Calculated properties

When CeRuGe5 (space group C2/m) is calculated with r²SCAN (remark: the magnetic order is undecided), the largest atomic moment is 0.79 μB, the magnetisation is 0.00 T, the size of the spin polarisation at Fermi level is 0.00 % and the lead of parallel spins over the best other order is -2 meV per magnetic atom.
When Fe4Ti2O9 (space group #1) is calculated with r²SCAN, the largest atomic moment is 3.72 μB, the magnetisation is 0.61 T and the lead of parallel spins over the best other order is -94 meV per magnetic atom.
When Ca4MnO5 (space group I4/m) is calculated with HSE06, the largest atomic moment is 4.33 μB, the magnetisation is 0.00 T and the lead of parallel spins over the best other order is -12 meV per magnetic atom.
We ran r²SCAN+rVV10 on triclinic copper metavanadate and found that its largest atomic moment is 0.65 μB, its magnetisation is 0.00 T and its lead of parallel spins over the best other order is -10 meV per magnetic atom. Experimentally, it has an ordered moment of 0.7 μB (triclinic, for Cu, 0 K, powder neutron diffraction with NMR extrapolation).
When Fe6Al2B (space group #189) is calculated with r²SCAN, the largest atomic moment is 2.62 μB, the magnetisation is 1.63 T, the size of the spin polarisation at Fermi level is 67 % and the lead of parallel spins over the best other order is 44 meV per magnetic atom.
We ran HSE06 on Rb2VO3 (space group Cmcm) (remark: the magnetic order is undecided) and found that its largest atomic moment is 0.73 μB, its magnetisation is 0.11 T and its lead of parallel spins over the best other order is 0.0 meV per magnetic atom.
We ran r²SCAN on MnCo2Al4 (space group #166) and found that its largest atomic moment is 3.17 μB, its magnetisation is 0.00 T, its size of the spin polarisation at Fermi level is 0.00 % and its lead of parallel spins over the best other order is -16 meV per magnetic atom.
When MoMn2B4 (space group Immm) is calculated with r²SCAN, the largest atomic moment is 2.21 μB, the magnetisation is 0.83 T, the size of the spin polarisation at Fermi level is 23 % and the lead of parallel spins over the best other order is 13.3 meV per magnetic atom.
When Sc6Co2Sn (space group #71) is calculated with r²SCAN (remark: the magnetic order is undecided), the largest atomic moment is 0.32 μB, the magnetisation is 0.00 T, the size of the spin polarisation at Fermi level is 4 % and the lead of parallel spins over the best other order is 0.0 meV per magnetic atom.
When Tc2Fe4Ga2C (space group P4/mmm) is calculated with r²SCAN, the largest atomic moment is 2.85 μB, the magnetisation is 1.27 T, the size of the spin polarisation at Fermi level is 55 % and the lead of parallel spins over the best other order is 38 meV per magnetic atom.
When CoTa3S6 (space group #182) is calculated with r²SCAN (remark: the magnetic order is undecided), the largest atomic moment is 2.08 μB, the magnetisation is 0.00 T, the size of the spin polarisation at Fermi level is 0.00 % and the lead of parallel spins over the best other order is -4 meV per magnetic atom.
We ran r²SCAN on DyFe6GaGe5 (space group #187) (remark: 4f moments left out) and found that its largest atomic moment is 2.57 μB and its lead of parallel spins over the best other order is -17 meV per magnetic atom.